Simulation summary

beta-quartz SiO2, +4.5% uniaxial strain along [1-100], other dimensions held | r2SCAN | theoretical lowest direct bandgap 6.305 eV; vs experimental value: unstrained SiO2 (P42/mnm): optical gap 8.75 eV (single crystal, 290 K, optical absorption threshold)
CdZn5SeTe5 (P3m1) | HSE06@PBE | theoretical lowest direct bandgap 1.213 eV
LiAlO2 (lithium aluminum oxide) (P63/mmc, no. 194) | r2SCAN | theoretical lowest direct bandgap 4.537 eV
In2AlAs3 (indium aluminum arsenide) (I-4m2, no. 119), -2.4% biaxial strain in the (110) plane | HSE06@PBE | theoretical lowest direct bandgap 0.757 eV